DFT results

According to HSE06, a (100) slab of Ge2Si2C [Imm2] (7.1 Å thick) has a computed bandgap energy of 0.0 eV. According to MVS, intermetallic Y3Ru2Ni [P4/mmm] has a computed bandgap energy of 0.0 eV. According to r2SCAN, In2W3O12 [Pbcn] has a computed bandgap energy of 5.1 eV. According to PBEsol, a (110) slab of intermetallic TaMnFeSn [F-43m] (12.9 Å thick) has a computed bandgap energy of 0.0 eV. According to LDA, a (101) slab of Zr4AuAs (zirconium gold arsenide) [P4/mcc] (8.4 Å thick) has a computed bandgap energy of 0.0 eV. According to GW (G₀W₀@r²SCAN), the (100) surface of GeO2 [Pnma] (7.2 Å film) has a computed bandgap energy of 5.4 eV. As measured, bulk GeO2 (rutile, P42/mnm) has a band gap of 4.68 eV (10 K, optical absorption). According to HSE06, a (100) slab of CdC4N2H4Cl2 [C2/m] (17.3 Å thick) has a computed bandgap energy of 3.9 eV. At the optPBE-vdW level, the (010) surface of Ti3MoCo2Si3 [Amm2] (16.1 Å film) shows a computed bandgap energy of 0.0 eV.